First-principles data

BaSrZr2O6 [P4/mmm] by PBEsol -> elastic constant C33 331.7 GPa, elastic constant C44 77.52 GPa, Poisson's ratio (Hill average) 0.256, longitudinal speed of sound in a polycrystal 7.076 km/s, transverse speed of sound in a polycrystal 4.052 km/s, elastic Debye temperature 550.7 K
Rb2PdC2 [P-3m1] by PBE -> elastic constant C33 217.3 GPa, elastic constant C44 4.77 GPa, Poisson's ratio (Hill average) 0.311
wurtzite AlN [P63mc] by PBE -> elastic constant C33 355.4 GPa, elastic constant C44 112.2 GPa, Poisson's ratio (Hill average) 0.241, Vickers hardness (empirical estimate) 18.34 GPa, longitudinal speed of sound in a polycrystal 10.55 km/s, transverse speed of sound in a polycrystal 6.159 km/s; vs experimental value: C33 = 390 GPa, C44 = 120 GPa (wurtzite, 300 K), Poisson's ratio = 0.25 (ceramic, 298 K), Vickers hardness = 1230 kgf/mm², or 12.06 GPa (wurtzite), longitudinal speed of sound = 10400 m/s (single crystal, thickness extensional mode), transverse speed of sound = 6280 m/s, or 6.28 km/s (ceramic)
KC [I41/acd] by LDA -> elastic constant C33 46.08 GPa, elastic constant C44 8.82 GPa, Poisson's ratio (Hill average) 0.332, longitudinal speed of sound in a polycrystal 4.836 km/s, transverse speed of sound in a polycrystal 2.423 km/s, elastic Debye temperature 280.0 K
rutile SnO2 [P42/mnm] by PBE -> elastic constant C33 374.7 GPa, elastic constant C44 84.36 GPa, Poisson's ratio (Hill average) 0.289; vs experimental value: C33 = 449 GPa (single crystal, ultrasonic pulse superposition), C44 = 103.1 GPa (single crystal, 300 K), Poisson's ratio = 0.29 (single crystal, Voigt-Reuss-Hill average of ultrasonic elastic constants)
Ti3Al3C5 [P63/mmc] by PBEsol -> elastic constant C33 359.0 GPa, elastic constant C44 173.1 GPa, Poisson's ratio (Hill average) 0.206, longitudinal speed of sound in a polycrystal 10.12 km/s, transverse speed of sound in a polycrystal 6.158 km/s, elastic Debye temperature 924.7 K
Al2AsSb [P3m1] by PBE -> elastic constant C33 120.9 GPa, elastic constant C44 26.23 GPa
YScInN3 [P3m1] by PBE -> elastic constant C33 325.9 GPa, elastic constant C44 79.12 GPa, Poisson's ratio (Hill average) 0.262, longitudinal speed of sound in a polycrystal 6.957 km/s, transverse speed of sound in a polycrystal 3.950 km/s, elastic Debye temperature 554.8 K
Ge5SiN8 [I-4] by PBEsol -> elastic constant C33 289.5 GPa, elastic constant C44 158.3 GPa, Poisson's ratio (Hill average) 0.277, Vickers hardness (empirical estimate) 16.23 GPa, longitudinal speed of sound in a polycrystal 8.002 km/s, transverse speed of sound in a polycrystal 4.447 km/s
InS (indium monosulfide) [P63/mmc] by PBE+D3(BJ) -> elastic constant C33 37.49 GPa, elastic constant C44 9.94 GPa
PbSi3C2Ge2 [P3m1] by GFN1-xTB (tight binding) -> elastic constant C33 202.1 GPa, elastic constant C44 32.32 GPa, Poisson's ratio (Hill average) 0.318, longitudinal speed of sound in a polycrystal 5.309 km/s, transverse speed of sound in a polycrystal 2.743 km/s, elastic Debye temperature 346.5 K
SiGe [I-4m2] by r2SCAN -> elastic constant C33 148.8 GPa, elastic constant C44 75.03 GPa, Poisson's ratio (Hill average) 0.207, Vickers hardness (empirical estimate) 9.479 GPa, longitudinal speed of sound in a polycrystal 6.596 km/s, transverse speed of sound in a polycrystal 4.010 km/s
dhcp copper by PBEsol -> elastic constant C33 285.7 GPa, elastic constant C44 46.07 GPa
InAlSb2 [P-4m2] by r2SCAN+rVV10 -> elastic constant C33 75.18 GPa, elastic constant C44 34.12 GPa, Poisson's ratio (Hill average) 0.280, Vickers hardness (empirical estimate) 4.020 GPa, longitudinal speed of sound in a polycrystal 4.169 km/s, transverse speed of sound in a polycrystal 2.303 km/s
ZrSSe [P3m1] by PBE+D3(BJ) -> elastic constant C33 47.31 GPa, elastic constant C44 13.57 GPa
Pb3SSe2 [P-3m1] by PBEsol -> elastic constant C33 80.30 GPa, elastic constant C44 49.07 GPa, Poisson's ratio (Hill average) 0.265, longitudinal speed of sound in a polycrystal 3.450 km/s, transverse speed of sound in a polycrystal 1.950 km/s, elastic Debye temperature 214.0 K
Hg2STe [R3m], in the unit cell of Cd2STe by PBEsol -> elastic constant C33 84.83 GPa, elastic constant C44 9.78 GPa, Poisson's ratio (Hill average) 0.395, longitudinal speed of sound in a polycrystal 2.960 km/s, transverse speed of sound in a polycrystal 1.235 km/s, elastic Debye temperature 135.0 K
GeSi2 [P3m1] by PBEsol -> elastic constant C33 180.8 GPa, elastic constant C44 53.13 GPa, Poisson's ratio (Hill average) 0.219, Vickers hardness (empirical estimate) 8.909 GPa, longitudinal speed of sound in a polycrystal 6.927 km/s, transverse speed of sound in a polycrystal 4.153 km/s
Ge7C [R3] by LDA -> elastic constant C33 133.3 GPa, elastic constant C44 51.18 GPa
NaNbS2 [P63/mmc] by PBEsol -> elastic constant C33 145.0 GPa, elastic constant C44 44.71 GPa
wurtzite cadmium telluride [P63mc] by PBEsol -> elastic constant C33 71.32 GPa, elastic constant C44 11.80 GPa, Poisson's ratio (Hill average) 0.351, longitudinal speed of sound in a polycrystal 3.218 km/s, transverse speed of sound in a polycrystal 1.540 km/s, elastic Debye temperature 158.8 K; vs experimental value: CdTe (F-43m): Poisson's ratio = 0.4; CdTe (zinc blende, F-43m): Debye temperature = 163 K (from elastic constants); CdTe (zincblende, F-43m): longitudinal speed of sound = 3.35 km/s, transverse speed of sound = 1.7 km/s (300 K)
AlBP2 [R3m] by optB88-vdW -> elastic constant C33 264.5 GPa, elastic constant C44 61.86 GPa, Poisson's ratio (Hill average) 0.215, Vickers hardness (empirical estimate) 10.69 GPa, longitudinal speed of sound in a polycrystal 8.834 km/s, transverse speed of sound in a polycrystal 5.322 km/s
Al2PAs [P-4m2] by PBE -> elastic constant C33 113.6 GPa, elastic constant C44 55.50 GPa, Poisson's ratio (Hill average) 0.257, Vickers hardness (empirical estimate) 6.548 GPa, longitudinal speed of sound in a polycrystal 6.656 km/s, transverse speed of sound in a polycrystal 3.805 km/s
wurtzite cadmium sulphide [P63mc] by PBEsol -> elastic constant C33 94.70 GPa, elastic constant C44 15.09 GPa, Poisson's ratio (Hill average) 0.370, longitudinal speed of sound in a polycrystal 4.179 km/s, transverse speed of sound in a polycrystal 1.898 km/s, elastic Debye temperature 218.2 K; vs experimental value: C33 = 94.1 GPa (hexagonal, single crystal, 298 K), C44 = 14.3 GPa (wurtzite, single crystal, isothermal, static bending and torsion), Poisson's ratio = 0.364 (isotropic average of measured elastic constants), longitudinal speed of sound = 4.24 km/s (wurtzite), transverse speed of sound = 1800 m/s (hexagonal, class 6mm, piezoelectrically stiffened shear mode v4D), Debye temperature = 219.32 K (wurtzite, from elastic constants)